Compound; Space group; Case; Theory; Work function φ [eV]; observed
TiS; -; (11-20) film, about 8 Å thick, with Se for the outermost S; DFT-PBE; 3.77; -
AlSb; Cmcm; (110) surface, 4.2 Å film; DFT-PBEsol; 5.02; AlSb (F-43m): work function = 4.86 eV ((110) face)
L10 PtNi (110) surface; P4/mmm; film thickness 3.8 Å; DFT (LDA); 5.43; -
TiTaCN; R3m; (11-20) surface, 6.1 Å film; BLYP; 3.20; -
MoTi₃N₂ (100) surface; Imm2; film thickness 8.2 Å; DFT-PBE; 3.56; -
Co; Fm-3m; (001) surface, 12.2 Å film; DFT-PBEsol; 4.80; Co (fcc, Fm-3m): work function = 5 eV
Cd₃Th; -; slab model of the (0001) surface, thickness ≈ 10 Å, Zn substituted for the outermost Cd; r2SCAN+SOC; 3.37; -
WMoGe2Si2; C2/m; (110) surface, 9.1 Å film; DFT-PBE; 4.88; -
Hg₂P₃Cl (001) surface; C2/c; film thickness 15.0 Å; DFT-PBE; 5.32; -
AlBa₂Sb (010) surface; Amm2; film thickness 7.9 Å; PBE+D3(BJ); 2.95; -
NiMoSi (110) surface; F-43m; film thickness 5.9 Å; DFT-r2SCAN; 4.44; -
SrCu2Ge2; I4/mmm; (100) surface, 6.3 Å film; optB88-vdW; 4.04; -